Simulation summary

With r2SCAN, we obtain for the (10-10) surface of PdNi2 (P-3m1) (9.0 Å film) an average nearest-neighbor distance ⟨d_NN⟩ of 2.457 Å, a z_max − z_min of the slab's atomic positions of 8.509 Å and a minimum distance between any two atoms of 2.376 Å.

Calculations on Cs2SiF2Br2Cl2 (Fmmm) with r2SCAN yield an average volume per atom of 30 Å^3/atom.

With HSE06, we obtain for KSmPdO3(100) surface (C2/m) (d_slab = 6.3 Å) a magnetization M of 0.8 μ_B/atom.

Calculations on the point defect V_Na (q = 0) in Na2ThF6 (P-31m) (pure-element reservoirs, 27-atom supercell) with SevenNet-0 (machine-learned potential) yield a ΔE_f of 5.0 eV.

Calculations on a neutral N vacancy (site 2 of 4) in Zr8CN7 (P4/mmm) (32-atom cell) with HISS yield a N(E) within ~0.4 eV of E_F of 0.275 states/eV per atom.

Calculations on AgC2O2 (P2_1/c) with PBEsol yield a ΔH_f of -0.4 eV atom⁻¹.

Calculations on epsilon-Fe3Ge with PBEsol yield a N(E) within ~0.4 eV of E_F of 0.861 states/eV per atom, a spin polarization P close to the Fermi level of -22.10 % and a maximum local spin moment of 2.109 μ_B. In experiments on it, the ordered moment is 2 μB (hexagonal kagome, Mn3Sn type, for Fe).

Calculations on the point defect Ga_Cd (next to 3 S and 1 Se) in ordered Cd0.4Zn0.6S0.2Se0.8 (R3m) (substitution level 1/8) with PBEsol yield a calculated maximum bandgap in the neighbourhood of the Fermi energy of 0.519 eV and a calculated energy gap between occupied and unoccupied states of 0.000 eV.

With PBEsol, we obtain for Au2GaSn2(010) surface (Cmc2_1) (d_slab = 6.5 Å) a N(E) within ~0.2 eV of E_F of 0.283 states/eV per atom.

With SevenNet-l3i5 (machine-learned potential), we obtain for Pd3ZnIn2 (P4/mmm) (remark: doubtful: it relaxed to a cell whose proportions differ from the given one's by over 8%; without LO-TO splitting) a maximum zone-center phonon frequency (no LO-TO splitting) of 161 cm-1.

With PBEsol, we obtain for VO2 (Cmcm) an average volume per atom of 11 Å^3/atom. Experimentally, VO2 (P21/c) has a volume of 9.84 Å³/atom (diffraction).

Calculations on B20 nickel monosilicide(001) surface (d_slab = 6.7 Å) with optPBE-vdW yield a surface energy γ of 0.9 J/m^2.